DFT results

Task: estimate the PBE+D3 result for η-TiNi₃.
Answer: V/N 11.3 Å3/atom
Measurements on it find a volume of 11.67 Å³/atom (diffraction).

Task: estimate the r2SCAN result for cubic TlCl [Pm3̄m].
Answer: B_0 28 GPa
Experimentally, TlCl (Pm-3m) has a bulk modulus of 23.6 GPa (cubic, single crystal, 293 K, from single-crystal elastic constants).

Q: What does r2SCAN+D4, Reuss's bound, as under hydrostatic pressure give for TiOCl [Pmmn]?
A: The B_0 is 25 GPa.
As measured, it has a bulk modulus of 31 GPa (orthorhombic layered oxyhalide, ambient-pressure phase, 300 K, synchrotron x-ray powder diffraction).

Task: estimate the r2SCAN+D4 result for wadeite-type K₂Si₄O₉.
Answer: lattice constant a 6.591 Å and c lattice constant 9.518 Å
When K2Si4O9 (P63/m) is measured, a = 6.612, c = 9.51 Å (diffraction).

Task: estimate the LDA result for rutile ZnF₂ [P4₂/mnm] (remark: without LO-TO splitting).
Answer: highest phonon wavenumber at q = 0 (without LO–TO splitting) 534 1/cm
Experiment gives it a highest zone-centre phonon of 522 cm⁻¹ (rutile, B2g Raman).

Q: What does MS2 give for chalcopyrite AgAlS2 [I-42d]?
A: The formation energy is -0.81 eV atom⁻¹.

Task: estimate the PBE+D3 result for tetragonal EuSe₂ [I4/mcm].
Answer: lattice constant a 6.288 Å and c lattice constant 7.531 Å
Measurements on it find a = 6.396, c = 7.859 Å (tetragonal, single crystal, 273 K, single-crystal X-ray diffraction).

Q: What does SCAN give for orthorhombic CsSCN [Pnma]?
A: The formation energy is -0.56 eV atom⁻¹.
As measured, it has a formation enthalpy of -50 kcal/mol (298 K, thiocyanate).

Q: What does vdW-DF3-opt2 give for orthorhombic PrLuSe₃ [Cmcm]?
A: The V/N is 25.9 Å3/atom.
When it is measured, the volume is 25.67 Å³/atom (193 K, diffraction).

Q: What does rVV10 give for cubic perovskite CsSnCl₃?
A: The formation energy is -1.65 eV atom⁻¹.

Q: What does optB88-vdW give for CdI2-type TiCl₂ [P3̄m1]?
A: The formation energy is -1.70 eV atom⁻¹.
Experiment gives it a formation enthalpy of -513.8 kJ/mol (298 K).

Q: What does vdW-DF2 give for scheelite-type BaWO4 [I41/a]?
A: The elastic stiffness c33 is 82.8 GPa, the elastic stiffness c44 is 27.8 GPa and the elastic stiffness c66 is 33.8 GPa.

Task: estimate the HSEsol result for KNO₃ phase II.
Answer: ε_∞ 2.04

Q: What does BEEF-vdW give for trigonal CaZn₂P₂ [P3̄m1]?
A: The V/N is 19.6 Å3/atom.
Experiment gives it a volume of 19.31 Å³/atom (diffraction).

Q: What does r2SCAN-L give for Tl3AsS4 [Pnma]?
A: The V/N is 28.8 Å3/atom.
When it is measured, the volume is 27.39 Å³/atom (diffraction).

Q: What does optB86b-vdW give for rhombohedral CuCrO₂ [R3̄m]?
A: The formation energy is -1.56 eV atom⁻¹.
When CuCrO2 (R-3m) is measured, the formation enthalpy is -1.738 eV/atom (delafossite 3R, powder, 298 K, third-law analysis of literature emf data with measured heat capacity).

Q: What does revPBE+D3 give for CuSe3Br [Pmna]?
A: The calculated E_g^dir is 0.74 eV.

Task: estimate the r2SCAN+D3 result for B1 SrS.
Answer: ε_∞ 4.30
Experimentally, it has an electronic permittivity of 4.4 (rock-salt).

Task: estimate the r2SCAN result for monoclinic Bi₂MoO₆ [P2₁/c] (r2SCAN-D4 optimized structure) (remark: of the electrons alone, at long wavelengths).
Answer: real part of the refractive index 2.26 and birefringence Δn 0.0283

Task: estimate the PBEsol result for ErPt2 [Fd-3m].
Answer: lattice constant a 7.555 Å
Measurements on ErPt2 (Fd-3m) find a = 7.575 Å (diffraction).

Task: estimate the B3LYP result for PbBrF [P4/nmm] (remark: it relaxed far from the starting structure).
Answer: formation energy -1.82 eV atom⁻¹

Q: What does r2SCAN, corrected for spin-orbit coupling give for orthorhombic OsB₂?
A: The formation energy is -0.21 eV atom⁻¹.

Q: What does LAK give for cubic SiP₂O₇ [Pa3̄]?
A: The lattice constant a is 7.644 Å.
As measured, it has a = 7.46 Å (cubic high-temperature form, X-ray powder diffraction).

Q: What does HSEsol give for orthorhombic Ba₂YGaTe₅ [Cmc2₁]?
A: The V/N is 34.5 Å3/atom.
As measured, it has a volume of 34.73 Å³/atom (153 K, diffraction).